Calculated properties

Experiment gives NiFe (P4/mmm) a = 2.533, c = 3.582 Å (diffraction). Experiment gives NiFe (tetrataenite, P4/mmm) a density of 8.275 g/cm³ (calculated from cell). When L10 NiFe [P4/mmm] is calculated with DFT (PBE), the lattice constant a is 2.515 Å, the lattice constant c is 3.575 Å, the density is 8.409 g/cm³, the mean distance to the nearest neighbour is 2.515 Å, the shortest distance from Ni to its first shell of neighbours is 2.515 Å and the longest distance from Ni to its first shell of neighbours is 2.522 Å. Experiment gives unstrained CSi (4H, P63mc) an electron mass of 0.36 m_e (conductivity). We ran WC on 4H-CSi [P6_3mc, hexagonal] (ε_biax = +2% in the (0001) plane) (remark: doubtful: the result may have an error that comes from the set-up or the analysis) and found that its mean electron mass is 0.34 m_e. We ran DFT (PBEsol) on an isolated sheet of H2Mg2O3 (biaxially strained in plane by +0.75%) and found that its ionization energy is 3.78 eV. Experiment gives unstrained IrO2 (P42/mnm) a volume of 10.68 Å³/atom (diffraction). We ran MACE-MPA-0 (machine-learned potential) on IrO2 [P42/mnm] (+1.5% biaxial strain in the (001) plane) and found that its volume is 11.3 Å³/atom. When ordered Sn0.25Si0.25Ge0.5O2 [P-1, triclinic] is calculated with rigid-ion Morse (force field), the volume is 9.7 Å³/atom. We ran SevenNet-0 (machine-learned potential) on CdCsI3 [Pm-3m, cubic] and found that its shear modulus (Hill average) is 8.42 GPa, its Young's modulus (Hill average) is 22.20 GPa, its elastic constant C11 is 34.66 GPa, its elastic constant C12 is 13.27 GPa, its elastic constant C44 is 7.16 GPa and its Poisson's ratio (Hill average) is 0.319. When BaSrO2 [R-3m] (-4.5% biaxial strain in the (0001) plane, other dimensions held) is calculated with HSEsol, the calculated band gap is 3.75 eV. When MnNbP [Pnma, orthorhombic] is calculated with SevenNet-l3i5 (machine-learned potential), the volume is 13.3 Å³/atom. When GeO6Pb2 [C2, monoclinic] is calculated with DFT (PBE), the energy of formation is -1.00 eV/atom. We ran HSE06@PBE on BrF3 [Cmc2_1, orthorhombic] (+3% uniaxial deformation along [001]) and found that its calculated smallest direct gap is 4.244 eV. When Al2As3Ga4P3 [P1, triclinic] (-2% uniaxial deformation along [010]) is calculated with PET-MAD-S 1.6+D3(BJ) (machine-learned potential), the volume is 21.0 Å³/atom. When Ba2O5Sb2 [P2_1/c, monoclinic] is calculated with DFT (PBE), the density is 5.970 g/cm³, the mean distance to the nearest neighbour is 2.147 Å, the lattice constant a is 7.318 Å, the lattice constant b is 7.594 Å, the lattice constant c is 6.022 Å and the β of the conventional cell is 96.02 °. We ran DFT (PBE) on SeV [Cmcm, orthorhombic] and found that its largest spin moment on one atom is 2.044 μB. We ran TPSS on HORb [Cmcm, orthorhombic] (remark: doubtful: it relaxed to a cell whose proportions differ from the given one's by over 8%) and found that its hole mass (harmonic mean over directions) is 2.174 m_e. When ordered CuCl0.5I0.5 [R-3m, rhombohedral] is calculated with GFN1-xTB (tight binding), the bulk modulus is 74 GPa. When PbSeSnTe [R3m, rhombohedral] is calculated with DFT (PBE), the lattice constant a is 4.463 Å, the lattice constant c is 21.91 Å, the density is 7.016 g/cm³ and the mean distance to the nearest neighbour is 3.104 Å. When FNa [Fm-3m, cubic] (fixed AgF cell) is calculated with DFT (PBE), the mean distance to the nearest neighbour is 2.507 Å and the mean distance from the Na site to its 6 nearest neighbours is 2.507 Å. We ran DFT-LDA on an isolated sheet of NbS2Se2W (biaxially strained in plane by -1.5%) and found that its density of states within about 0.2 eV of the Fermi level is 0.565 states/eV per atom. We ran MACE-MPA-0 (machine-learned potential) on ordered Sc0.25In0.5Al0.25N [P4mm, tetragonal] and found that its volume is 11.7 Å³/atom. We ran r2SCAN+rVV10 on RuSi2 [Fm-3m, cubic] and found that its volume is 14.9 Å³/atom. We ran r2SCAN meta-GGA on AlLa2S6Sc [P4/mmm, tetragonal] and found that its mean electron mass is 0.47 m_e. When CoFe3Ni8 [Pmmm, orthorhombic] ((001) plane strained biaxially by -3.6%, remaining dimensions unchanged) is calculated with DFT (PBEsol), the net moment is 1.23 μB/atom. When ordered Sn0.125Si0.375Ge0.5 [P-43m, cubic] (ε_biax = +2% in the (001) plane) is calculated with DFT (PBEsol), the energy relative to the unstrained cell is 6.814 meV/atom and the mean in-plane stress, positive in tension is 2.392 GPa. We ran PET-OMAD-S (machine-learned potential) on C2GePb3 [P3m1, trigonal] (under an applied pressure of 3 GPa) and found that its volume is 21.1 Å³/atom.